DFT results

Calculations on cubic K3Sb (at 3 GPa) with PBE yield a me* of 0.15 m_e. With MACE-MPA-0 (machine-learned potential), we obtain for α′-CoFe (at 7.5 GPa) an average volume per atom of 11 Å³/atom. Experiment gives CoFe (Pm-3m) at ambient pressure a volume of 11.66 Å³/atom (diffraction). Calculations on ordered Hf0.25Zr0.75S2 (P-42m, no. 111) (at 1.5 GPa) with PBE yield a volume strain εV of -1.468 %. With AM05, we obtain for beta-tridymite SiO2 (-1.2% biaxial strain in the (0001) plane) (remark: doubtful) a harmonic mean of the directional hole effective masses of 1.387 m_e. Calculations on a sheet of ZrSnS4 with MS2 yield an electron affinity χ of 6.2 eV. With HSE06@PBE, we obtain for Ruddlesden-Popper Sr2ZrO4 (I4/mmm, no. 139) (-2.4% uniaxial strain along [001], other dimensions held) a calculated bandgap of 5.0 eV. Calculations on ordered Mg0.75Zn0.25O (Pm-3m, no. 221) (+2.25% shear strain between [001] and [110]) with revPBE+U+D4 yield a me* of 0.28 m_e. Calculations on ordered Ga0.5Al0.5As (P3m1, no. 156) (+0.75% biaxial strain in the (0001) plane) with HSE06@PBE yield a calculated smallest direct gap of 1.444 eV. Calculations on KAlSTe (Pmm2) (at 1.5 GPa) with PBEsol yield an average volume per atom of 30 Å³/atom. Calculations on In2Ga3NAs4 (R3m, no. 160) with PBEsol yield a ΔHf of -0.2 eV atom⁻¹. With PET-MAD-S 1.6 (machine-learned potential), we obtain for ordered HfSnSe0.5S3.5 (P1, no. 1) (+1% biaxial strain in the (001) plane) an energy relative to the unstrained structure of 1.882 meV atom⁻¹ and an average of the two in-plane principal stresses (tension taken as positive) of 1.459 GPa. Calculations on ordered Ba0.5Sr0.5HfO3 (P4/mmm, no. 123) (-0.8% biaxial strain in the (110) plane) with PBEsol (remark: doubtful) yield a harmonic mean of the directional hole effective masses of 1.178 m_e.